Simulation summary

Crystal; Space group; Case; Functional; Remark; Result; experimental value
NaZnP; P-6m2; -; r2SCAN; -; ΔEf -0.52 eV per atom; -
Zr2Co2Au; Immm; -; PET-OMat-S (machine-learned potential); -; bulk modulus B 148 GPa; -
monoclinic AlAgCsF₆; C2, monoclinic; -; r2SCAN+SOC; -; mean density of states in a window of roughly ±0.2 eV centred on EF 0.613 states/eV per atom; -
Sr6TiO8; Fm-3m; -; r2SCAN; -; "lowest ω_opt(Γ) (< 0 if imaginary) 72.66 cm⁻¹; average lattice thermal conductivity at 300 K 4.178 W/m-K; orientation-averaged phonon thermal conductivity at 300 K for isotopically pure material 4.189 W/m-K"; -
hexagonal Al₅C₃N; P6₃mc, hexagonal; +2% equibiaxial strain in (0001), other strain components zero; PBEsol; -; theoretical lowest direct bandgap 1.495 eV; -
In7Sb2; P-31m; -; r2SCAN; -; cell volume per atom 26.9 Å³/atom; -
GdCuMnGe2; I-4m2; -; r2SCAN+SOC; -; total magnetic moment per atom 2.16 μB/atom; -
trigonal Zn₂Au₂LaMg; P3̄m1, trigonal; -; rSCAN; doubtful: it includes the strain energy of another functional's geometry; ΔEf -0.60 eV per atom; -
rhombohedral Al₃PdZr₂; R3̄m, rhombohedral; -; rev-vdW-DF2; -; cell volume per atom 17.3 Å³/atom; -
orthorhombic AlGa₃P₂As₂; Fmm2, orthorhombic; +1.8% shear deformation between [010] and [001]; HSE06; -; theoretical lowest direct bandgap 2.058 eV; -
monoclinic CdSbS₂Br; C2/m, monoclinic; -; PBEsol; -; static k value 41.8; -
monoclinic CoBaS₂O₈; C2/m, monoclinic; -; PBEsol; -; cell volume per atom 13.7 Å³/atom; -
hexagonal TaHfB₄; P6/mmm, hexagonal; -; PBEsol; without LO-TO splitting; highest-frequency Γ mode without LO–TO splitting 807 cm⁻¹; -
hexagonal BaSi₂; P6/mmm, hexagonal; -1% uniaxial strain parallel to [112̄0]; BEEF-vdW; without LO-TO splitting; highest-frequency Γ mode without LO–TO splitting 406 cm⁻¹; BaSi2 (orthorhombic, Pnma): highest zone-centre phonon 486 cm⁻¹ (film, Raman microscopy)
Y4SbS3; I4/mmm; -; PET-MAD-S 1.6 (machine-learned potential); -; cell volume per atom 23.4 Å³/atom; -
Ga5P2As2Sb; R3m; -; HSE06; -; theoretical Eg 0.50 eV; -
rhombohedral Ga₅PBi₂Sb₂; R3m, rhombohedral; -; MACE-MPA-0 (machine-learned potential); -; ΔEf -0.09 eV per atom; -
triclinic In₃TlH₄Se₄; P1, triclinic; -; HSE06+D3(BJ); without LO-TO splitting; highest-frequency Γ mode without LO–TO splitting 4288 cm⁻¹; -
tetragonal Sc₄SiSe₃; I4/mmm, tetragonal; +2% uniaxial strain parallel to [100]; r2SCAN; without LO-TO splitting; highest-frequency Γ mode without LO–TO splitting 369 cm⁻¹; -
AlCl3; R-3; at 4.5 GPa; LDA; -; theoretical lowest direct bandgap 5.310 eV; -
tetragonal Mo₂Si; I4/mcm, tetragonal; using the Ta₂Si cell parameters; SevenNet-l3i5 (machine-learned potential); without LO-TO splitting; highest-frequency Γ mode without LO–TO splitting 373 cm⁻¹; -
triclinic Hf₂SrBa₃SeS₇; P1, triclinic; -; r2SCAN; -; cell volume per atom 30.9 Å³/atom; -
hexagonal Li₃As; P6₃/mmc, hexagonal; -; PBEsol; -; "mass per unit volume 2.533 g/cm3; average nearest-neighbor distance 2.527 Å; a 4.330 Å; c 7.731 Å; As–neighbour distance averaged over the 11 closest atoms 2.684 Å"; density 2.42 g/cm³ (hexagonal, calculated density), a = 4.396, c = 7.826 Å (hexagonal)
K2NiF4-type Ca₂SiO₄; I4/mmm, tetragonal; -; PBEsol; -; bulk modulus B 167 GPa; Ca2SiO4 (P21/c): bulk modulus 103 GPa (powder)
trigonal Zn₂BeS₃; P3m1, trigonal; -; r2SCAN; doubtful; electron band mass 0.24 m_0; -
orthorhombic Cd₇S₄Te₂Se; Imm2, orthorhombic; -; r2SCAN; -; ΔEf -0.72 eV per atom; -
TiV4W; F-43m; -2% biaxial strain in the (001) plane; HSEsol; -; theoretical Eg 0.00 eV; -
tetragonal ZnAgAu₂; P4/mmm, tetragonal; -; SOGGA; without LO-TO splitting; highest-frequency Γ mode without LO–TO splitting 187 cm⁻¹; -
orthorhombic Al₂ZnNiIr₂Nb₃; Amm2, orthorhombic; -; PBEsol; -; elastic Debye temperature θD 404.9 K; -
hexagonal TlY₂RbTe₄; P6̄m2, hexagonal; -; HSE06; doubtful: it includes the strain energy of another functional's geometry; ΔEf -1.44 eV per atom; -
tetragonal Mg₂TeSe; P4/mmm, tetragonal; 1/1 SL; PBEsol; -; cell volume per atom 23.1 Å³/atom; -
cubic IrRh₃; Pm3̄m, cubic; -; optB86b-vdW; -; cell volume per atom 13.9 Å³/atom; -